DFT results

crystal  space group  theory  bulk modulus B_0 [GPa]  experiment
α-Ti  -  r2SCAN  117  bulk modulus 105 GPa (polycrystal, 298 K)
Ho₆Mn₂₃  Fm3̄m  r2SCAN  69  -
PbSe₃  P2₁/m  r2SCAN+rVV10  18  -
stannite-type CuZn₂GaS₄  -  r2SCAN+rVV10  85  -
NiAs-type MnSb  P63/mmc  r2SCAN  54  -
ZnTeO4  P2/c  r2SCAN  148  -
CrAu₄  I4/m  r2SCAN  144  -
NaBi₂FeO₆  R3  r2SCAN+U  113  -
NiBSe3  C2/m  r2SCAN+rVV10  49  -
Ta₃Mo₃N₄  P4mm  r2SCAN+rVV10  338  -
Sm₂(CN₂)₃  C2/m  r2SCAN  104  -
TiTaOs₂  Fm3̄m  r2SCAN  286  -
Ta₄W  I4/m  PBEsol  225  -
Ti₄Zn₂O  Fd3̄m  r2SCAN  151  -
antiperovskite Mg₃AsN  Pm3̄m  r2SCAN  95  -
ScCrMn  Amm2  PBEsol  174  -
Cu3Au-type Ni₃Sn  -  r2SCAN  187  -
BaPd₂SbAs  I4/mmm  r2SCAN  78  -
Sb₃TeSe₃  I4̄3m  r2SCAN+rVV10  32  -
cubic antiperovskite Ca₃PN  -  r2SCAN  69  -
stannite-type Cu₂ZnGeTe₄  -  r2SCAN  54  -
delafossite CuFeO₂  R3̄m  r2SCAN+U+rVV10  163  bulk modulus 148 GPa (powder, high-pressure X-ray diffraction)
Y₄GaS₃  I4/mmm  r2SCAN  84  -
YNb₂O₆  C2/m  r2SCAN+rVV10  136  -